Computed values

Compound	Symmetry	System	lab value	Theory	Remark	Result
cubic CsPbBr3	Pm-3m	-1.2% uniaxial strain along [110]	-	HSE06@PBE	-	theoretical Eg (direct) 2.345 eV
In₃PAsSb	#44	-	-	r2SCAN	-	mean atomic volume 29.6 Å^3/atom
Sb₃AlPAs₃	#6	-	-	PET-OMAD-S (machine-learned potential)	without LO-TO splitting	ω_max(Γ) 270 cm^-1
TiMo₂ReS₈	#156	+3% biaxial strain in (0001), no Poisson relaxation	-	PBE+D3(BJ)	-	maximum spin magnetic moment on a single atom 0.078 μ_B; E_strained − E_unstrained 21.06 meV/atom; average in-plane stress (σxx + σyy)/2 (tensile > 0) 6.246 GPa
MgZnO₂	#6	under biaxial strain of +2% in the (010) plane	Mg0.5Zn0.5O (alloy): band gap = 4.5 eV (film, metastable solid solution)	HSE06@PBE	-	theoretical Eg 3.38 eV
Pb₈SSe₇	#47	-	-	revPBE	doubtful	hole effective mass (harmonic mean over directions) 0.117 m0
aktashite (Cu₆Hg₃As₄S₁₂)	-	[0001] axis strained uniaxially by -1%	-	PBEsol	-	electron band mass 0.09 m0
BiSbSe2Te	R3m	+2.4% biaxial strain in the (0001) plane, other dimensions held	unstrained BiSbSe2Te (tetradymite solid solution, R-3m): band gap = 0.3 eV (77 K, scanning tunneling spectroscopy)	B3LYP	-	theoretical Eg (direct) 1.064 eV